Computed values

formula & space group & system & functional & remark & top optical phonon [cm⁻¹] & experimental value \\
\hline
In$_{3}$N$_{2}$P & P3m1, No. 156 & +3% uniaxial strain along [11-20] & SevenNet-0 (machine-learned potential) & without LO-TO splitting & 475 & - \\
calcium telluride & Pmmn, No. 59 & - & r2SCAN & without LO-TO splitting & 227 & - \\
NaAgHgGeSSe3 & P1 & +2% biaxial strain in the (010) plane & r2SCAN & without LO-TO splitting & 359 & - \\
Cu4SnGeS6 & Cm & +3% biaxial strain in the (100) plane, other dimensions held & r2SCAN & without LO-TO splitting & 344 & - \\
MoWTaTi & Cmm2, No. 35 & - & EAM (force field) & without LO-TO splitting & 270 & - \\
ZnSiAs2 & R3m & at 1.5 GPa & r2SCAN & without LO-TO splitting & 449 & - \\
Rb$_{5}$ClI$_{4}$ & Immm, No. 71 & - & PBEsol & without LO-TO splitting & 114 & - \\
MgHg3S2Te2 & Pm & -0.8% biaxial strain in the (001) plane & PBEsol & without LO-TO splitting & 343 & - \\
Os$_{2}$SrO$_{6}$ & P-31m, No. 162 & +1.5% biaxial strain in the (0001) plane, other dimensions held & SevenNet-l3i5 (machine-learned potential) & without LO-TO splitting & 649 & - \\
manganese diselenide & P-3m1, No. 164 & on the lattice of MnS2 & rVV10 & without LO-TO splitting & 299 & - \\
AlV$_{2}$ & I4/mmm, No. 139 & - & PBEsol & without LO-TO splitting & 353 & - \\
Ga2AlPAs2 & P3m1 & - & PBEsol & without LO-TO splitting & 411 & - \\
Al$_{2}$In$_{4}$PN$_{5}$ & P3m1, No. 156 & - & PET-MAD-S 1.6 (machine-learned potential) & without LO-TO splitting & 783 & - \\
zinc-blende ZnSe & F-43m, No. 216 & +0.75% uniaxial strain along [110] & PBEsol & without LO-TO splitting & 209 & unstrained ZnSe (zincblende, F-43m): highest zone-centre phonon = 207 cm⁻¹ (Raman scattering) \\
SnCaTe$_{2}$ & R-3m, No. 166 & - & PET-OMat-S (machine-learned potential) & without LO-TO splitting & 174 & - \\
AlInS$_{2}$ & Cm, No. 8 & - & LDA & without LO-TO splitting & 505 & - \\
Au$_{2}$N$_{2}$C$_{2}$SO & Pm, No. 6 & - & rVV10 & without LO-TO splitting & 2166 & - \\
VYN$_{2}$ & P6$_{3}$/mmc, No. 194 & - & r2SCAN & without LO-TO splitting & 700 & - \\
VCaSb$_{2}$ & R3m, No. 160 & - & PBEsol & doubtful: it relaxed to a cell whose proportions differ from the given one's by over 8%; without LO-TO splitting & 206 & - \\
In$_{4}$AuNiCa$_{2}$ & Amm2, No. 38 & - & HSE06 & without LO-TO splitting & 193 & - \\
stannite copper manganese tin sulfide & I-42m, No. 121 & +0.5% biaxial strain in the (110) plane & r2SCAN & without LO-TO splitting & 340 & - \\
copper aluminum diselenide & Pm, No. 6 & at 0.5 GPa & PET-OMAD-S+D3(BJ) (machine-learned potential) & without LO-TO splitting & 386 & - \\
LaGe$_{5}$ & Immm, No. 71 & - & PBEsol & without LO-TO splitting & 213 & - \\
Hf$_{3}$S$_{3}$Se$_{2}$Te & P3m1, No. 156 & +2.25% biaxial strain in the (0001) plane & r²SCAN+D3(BJ) & without LO-TO splitting & 304 & - \\